When the (010) surface of NiSi [Pmmn] (6.6 Å film) is calculated with r²SCAN, the surface energy σ is 1.78 J/m^2.
We ran PBEsol on rhombohedral elemental lithium [R-3m, No. 166] (under +2% of biaxial strain in the (111) plane) and found that its electronic DOS in a window of about ±0.4 eV centered on the Fermi energy is 0.471 states/eV per atom.
When a (111)-oriented film of Ir3Sc (about 9 Å thick, with Li for the outermost Sc) is calculated with PBEsol, the vacuum work function is 4.84 eV.
When a neutral Fe-on-Al antisite in Fe2AlB2 [Cmmm] (25-atom cell, from the pure elements) is calculated with rSCAN (remark: doubtful: it includes the strain energy of another functional's geometry), the defect formation energy is 0.33 eV.
When a (100) film of Na2Au3 (about 7 Å thick, with Ni for the outermost Au) is calculated with PBE, the spin polarisation in the vicinity of the Fermi level is -82.22 % and the largest single-site spin moment (m_max) is 0.755 μ_B.
We ran PBE on the (111) face of cubic Al2Pd [Fm-3m, No. 225] (6.9 Å film) and found that its average nearest-neighbor distance ⟨dNN⟩ is 2.512 Å, its extent of the slab's atomic coordinates along the surface normal is 4.563 Å and its shortest interatomic distance d_min is 2.496 Å.
When the (100) surface of Sc2GaN3 [Cmc21] (16.1 Å film) is calculated with PBE (remark: doubtful: it includes the strain energy of another functional's geometry), the surface energy σ is 1.45 J/m^2.
When a neutral vacant O site (VO) (site 8 of 8) in monoclinic O8Ti3Zr [Pm, No. 6] (24-atom cell, from the pure elements) is calculated with PBEsol, the defect formation energy is 5.31 eV.
When orthorhombic germanium disulphide [Fdd2, No. 43] is calculated with PBEsol, the density is 2.752 g/cm^3, the average nearest-neighbor distance ⟨dNN⟩ is 2.229 Å, the lattice parameter along the a axis is 10.99 Å, the lattice parameter b is 22.55 Å, the unit-cell edge length c is 7.994 Å and the mean bond length at the S site for 2-fold coordination is 2.231 Å. Experiment gives it a density of 3.01 g/cm³ (orthorhombic, 298 K) and a = 11.66, b = 22.34, c = 6.86 Å (diffraction, on the paper's own axes).
When HfSiTe4 [Cmc21] is calculated with AM05 (remark: doubtful: it includes the strain energy of another functional's geometry), the E_f is -0.43 eV/atom.
When the (100) face of FeB-type titanium monosilicide (6.5 Å film) is calculated with PET-MAD-S 1.6 (machine-learned potential), the surface energy σ is 2.68 J/m^2.
We ran r²SCAN+rVV10 on a neutral Mg-on-In antisite in MgIn2 [C2/m] (27-atom cell) and found that its electronic DOS in a window of about ±0.4 eV centered on the Fermi energy is 0.383 states/eV per atom.
When the (110) face of tetragonal PtRh [P4/mmm, No. 123] (9.6 Å film) is calculated with PBEsol, the surface energy σ is 2.53 J/m^2.
We ran PBEsol on the (001) face of monoclinic B2CoNi [P21/m, No. 11] (5.3 Å film) and found that its electronic DOS in a window of about ±0.2 eV centered on the Fermi energy is 0.650 states/eV per atom.
We ran r²SCAN on hexagonal MoN2W [P-6m2, No. 187] (under +1% of biaxial strain in the (0001) plane) and found that its electronic DOS in a window of about ±0.4 eV centered on the Fermi energy is 0.565 states/eV per atom.
We ran PBE on the (001) face of monoclinic magnesium metasilicate [C2/m, No. 12] (22.2 Å film) and found that its calculated Eg (direct) is 2.698 eV. When bulk MgSiO3 (enstatite, Pbca) is measured, the band gap is 8.8 eV (300 K, normal-incidence specular reflectance).
When the (101) surface of TiSb2 [I4/mcm] (6.5 Å film) is calculated with LDA (remark: doubtful: it includes the strain energy of another functional's geometry), the surface energy σ is 1.21 J/m^2.
When a neutral Cu interstitial (Cu_i) in triclinic BiGe2Sb3Te8 [P1, No. 1] (28-atom cell) is calculated with PBEsol, the greatest distance moved by any host atom is 0.500 Å.
When Cu on the Si site (CuSi) (next to 3 Ni and 6 Pd) in trigonal NiPdSi [P31m, No. 157] (1 in 9) is calculated with LDA, the electronic DOS in a window of about ±0.4 eV centered on the Fermi energy is 0.371 states/eV per atom.
We ran PBE on the (10-11) face of hexagonal GST-124 (3.7 Å film) (remark: doubtful) and found that its electronic DOS in a window of about ±0.2 eV centered on the Fermi energy is 0.522 states/eV per atom.
When the (110) face of tetragonal Cu4Zn [I4/m, No. 87] (4.1 Å film) is calculated with RPBE, the calculated E_gap is 0.00 eV.
When rhombohedral O6Pb2SiSn [R-3, No. 148] is calculated with SevenNet-0 (machine-learned potential), the mean atomic volume is 12.0 Å³/atom.
We ran PBEsol on the (100) face of orthorhombic zirconium titanate [Pmma, No. 51] (5.8 Å film) and found that its calculated Eg (direct) is 2.596 eV. When bulk ZrTiO4 (alloy, Pbcn) is measured, the band gap is 3.65 eV (diffuse reflectance at room temperature).
When the (11-20) face of trigonal Pb2S2SeSn [P3m1, No. 156] (8.5 Å film) is calculated with PBE, the conduction band minimum below the vacuum level is 3.36 eV.